DFT results

| crystal | symmetry | method | result | experimental value |
|---|---|---|---|---|
| CsFeO2 | P212121 | DFT-r2SCAN | maximum on-site magnetic moment 3.48 μ_B; saturation magnetization 0.00 T; energy advantage of parallel spin alignment over the best alternative arrangement -495 meV per magnetic atom | CsFeO2 (Pbca): ordered moment = 3.9 μB (for Fe, neutron powder diffraction) |
| PbIrLaH2 | P6_3/mmc | DFT-r2SCAN | E_f -0.59 eV atom⁻¹ | - |
| Cs3(OH)3·2H2O | Cm | r2SCAN+rVV10 | net magnetic moment μ 0.00 μ_B/atom | - |
| ZrHg3GeTe | P4/nmm | DFT-r2SCAN | bulk modulus 32 GPa | - |
| LiAlSiS4 | Pc | DFT-r2SCAN | ion-clamped dielectric constant (r²SCAN) 4.27 | - |
| AgAlCl4 | P21/c | r2SCAN+rVV10 | theoretical density 3.06 g cm⁻³; decomposition energy (negative if stable) -3 meV per atom; crystal binding energy relative to isolated atoms 3.49 eV atom⁻¹ | - |
| Zr3Pt3Sb4 | I-43d | r2SCAN+rVV10 | cell volume per atom 20.9 Å^3/atom | - |
| ScCs3Br6 | R-3 | rev-vdW-DF2 | E_f -1.84 eV atom⁻¹ | - |